Q: What does PET-OMat-S (machine-learned potential) give for thiospinel CuTi2S4 (Fd-3m)?
A: The volume is 17.9 Å³/atom.
Experiment gives it a volume of 17.89 Å³/atom (293 K, diffraction).

Q: What does GGA-PBEsol give for a (11-20) slab of GeS (germanium monosulfide) (#160) (15.0-Å-thick slab)?
A: The ionization energy is 4.79 eV.
As measured, GeS (orthorhombic layered, Pnma) has an ionisation energy of 5.74 eV (XPS).

Task: estimate the DFT-LDA result for Hf at a substitutional site in α-titanium (#194) (substituted fraction x = 1/36).
Answer: density of states within about 0.4 eV of the Fermi level 1.385 states/eV per atom

Q: What does GGA-PBEsol give for Ti substituting for In in InGa2N3 (P63mc) (1 in 6)?
A: The substitution energy is -2.81 eV.

Q: What does GGA-PBEsol give for the Ta2WCo9 (0001) surface (#166) (12.3-Å-thick slab)?
A: The density of states within about 0.2 eV of the Fermi level is 1.306 states/eV per atom.

Q: What does PW91 give for the InGaNSb (11-20) surface (#160) (9.7-Å-thick slab)?
A: The density of states within about 0.2 eV of the Fermi level is 0.127 states/eV per atom.

Task: estimate the GGA-PBE result for the Sn2SSe (11-20) surface (#166) (8.4-Å-thick slab).
Answer: mean distance to the nearest neighbour 2.694 Å, distance between the film's outermost nuclei 6.622 Å and shortest distance between two atoms 2.653 Å

Task: estimate the PBEsol+D3(BJ) result for the PbSiC2 (11-20) surface (#160) (8.5-Å-thick slab) (remark: doubtful: it includes the strain energy of another functional's geometry).
Answer: surface energy 1.78 J/m2

Task: estimate the HSE06@PBE result for the orthorhombic ruthenium ditelluride (010) surface (6.4-Å-thick slab).
Answer: computed band gap 0.34 eV
In experiments on bulk RuTe2 (phase not stated), the band gap is 0.25 eV.

Task: estimate the PET-OMAD-S+D3(BJ) (machine-learned potential) result for Mg3ICl5 (#157).
Answer: volume 23.3 Å³/atom

Q: What does PBE+D3 give for a (110) film of InAs (about 9 Å thick)?
A: The electron affinity is 4.00 eV.

Task: estimate the PBE+D3(BJ) result for InGaS2 (R3m).
Answer: lattice constant a 3.724 Å, lattice constant c 23.70 Å, density 4.353 g/cm³, mean distance to the nearest neighbour 2.442 Å and mean spacing of the layers 7.899 Å